Computed values

- Mg4ZnSe5 (space group I-4m2), (100) surface, 6.2 Å film: BLYP electron affinity 3.1 eV
- AuGaTe2 (space group Ibam), atomically thin sheet, 2 layers thick: HSE06+D3(BJ) ionization energy 5.6 eV
- CdCl2 (space group R-3m), atomically thin sheet, 2 layers thick: rev-vdW-DF2 ionization energy 8.1 eV
- FeTeO3F (space group P21/c): r²SCAN (remark: not the ground state) volume 13 Å³/atom; vs experiment: volume = 13.11 Å³/atom (293 K, diffraction)
- Pt3Te8 (space group R-3): PBEsol elastic constant C33 142.2 GPa, elastic constant C44 43.46 GPa, Poisson's ratio (Hill average) 0.285, longitudinal speed of sound in a polycrystal 3.517 km/s, transverse speed of sound in a polycrystal 1.929 km/s, elastic Debye temperature 220.4 K
- Y5Bi4S (space group I4/m), (110) surface, 6.8 Å film: LDA work function 4.2 eV
- epsilon1-Cu3Ge(100), 10.4 Å slab: r2SCAN+D3(BJ) work function 4.8 eV; vs experiment: Cu3Ge (Pmmn): work function = 4.47 eV (epitaxial film on sapphire, average value, Kelvin probe force microscopy)
- TaAlCu4 (space group F-43m): r²SCAN volume 13 Å³/atom
- Cd4GeSiO8 (space group P2/m): r2SCAN+D3(BJ) computed widest gap near the Fermi level 1.379 eV, computed gap between filled and empty levels 1.379 eV
- LaTeO4F(010) (space group C2/m), 7.6 Å slab: HSE06 electron affinity 3.4 eV
- InAl2As3(010) (space group Pmn21), 12.4 Å slab: LDA (remark: doubtful: it includes the strain energy of another functional's geometry) surface energy 0.7 J/m2
- Ca2AsH (space group Cmcm), neutral hydrogen self-interstitial (H_{i}), 32 atoms per supercell, pure elements as reference: SCAN+rVV10 (remark: doubtful: it includes the strain energy of another functional's geometry) formation energy 1.2 eV
- PbCd3Se3Te (space group Pmm2): HSE06 computed widest gap near the Fermi level 1.993 eV, computed gap between filled and empty levels 1.993 eV
- La5AgZn4(110) (space group P4/mmm), 5.3 Å slab: HSE06 (remark: doubtful: the cells may differ in a second way, such as a distortion that only some of them made, so their differences needn't come from the stated change) density of states within about 0.2 eV of the Fermi level 1.144 states/eV per atom
- Ti6Ge2Si (space group P31m), neutral vacancy on the silicon sublattice (VSi), 54 atoms per supercell, pure elements as reference: PBEsol formation energy 2.9 eV
- AgCd2GaSe4 (space group Cm): HSE03 computed band gap 0.5 eV; vs experiment: AgCd2GaSe4 (phase not stated): band gap = 1.7 eV (293 K, approximate value)
- Mg3Cd2Zn3S8 (space group Pm), neutral antisite magnesium on the cadmium sublattice (MgCd) (site 2 of 2), 32-site supercell: DD-PBE0 computed widest gap near the Fermi level 3.596 eV, computed gap between filled and empty levels 3.596 eV
- Mg2MnO3 (space group C2/m), calcium substitutional on magnesium (CaMg), 1 of 8 replaced: AM05 computed widest gap near the Fermi level 0.993 eV, computed gap between filled and empty levels 0.993 eV
- InGa7TeSe7 (space group P3m1), antimony substitutional on selenium (SbSe) (site 3 of 7), 1 of 21 replaced: r2SCAN+D3(BJ) (remark: doubtful: the moment doesn't fit the electron count, so bands are partly filled on this k-mesh) net spin moment of the cell 0.613 μB, largest spin moment on one atom 0.113 μB
- ZrNbSe4, bismuth substitutional on zirconium (BiZr) in a sheet, 1 of 6 replaced: HSE06 work function 5.3 eV
- Ca4Sn2N, thin film exposing the (001) face, approximately 7 Å thick, indexed in the ordered unit cell, with Sr on the outermost Ca sites: HSE06 computed band gap 0.0 eV
- TiMo2Se6 (space group P3m1), neutral vacancy on the selenium sublattice (VSe) (site 3 of 6), 36 atoms per supercell, pure elements as reference: LDA (remark: doubtful: it includes the strain energy of another functional's geometry) formation energy 3.5 eV
- HfTiMnRh (space group P4mm): PBEsol density of states within about 0.4 eV of the Fermi level 0.443 states/eV per atom
- MgCd5S5Se (space group P3m1), antimony substitutional on selenium (SbSe), 1 of 4 replaced: r²SCAN lattice constant a 4.165 Å, lattice constant c 20.53 Å, mean distance from the doped site to its 4 nearest neighbours 2.739 Å, change in volume per atom 0.755 %
- SrMoO4 (space group P21/c): HSE06 lattice constant a 7.154 Å, lattice constant b 7.553 Å, lattice constant c 8.788 Å, β of the conventional cell 126.9 °
- Ac2S2Te (space group P-3m1): PBEsol volume 32 Å³/atom
- As2OS2 (space group P1), atomically thin sheet, 1-layer: HSE06+D3 electron affinity 3.4 eV
- Pd6Ag2Ge (space group P-62m), neutral antisite germanium on the silver sublattice (GeAg), 27-site supercell: PBEsol density of states within about 0.4 eV of the Fermi level 0.487 states/eV per atom
- Y3CuSnS7 (space group P63), bismuth substitutional on sulfur (BiS) (site 1 of 3), 1 of 14 replaced: WC (remark: doubtful: the moment doesn't fit the electron count, so bands are partly filled on this k-mesh) net spin moment of the cell 0.873 μB, largest spin moment on one atom 0.179 μB
- MnB2TiO6 (space group R-3): PBEsol formation energy -2.4 eV/atom
- AgGa6 (space group P4/mmm), neutral vacancy on the gallium sublattice (VGa) (12-fold site), Ga-rich limit, 28-atom supercell: r²SCAN formation energy 0.0 eV
- HPb2PF10 (space group P-1), O substituting for F (site 3 of 5), 5% O: r²SCAN net spin moment of the cell 1 μB, largest spin moment on one atom 0.935 μB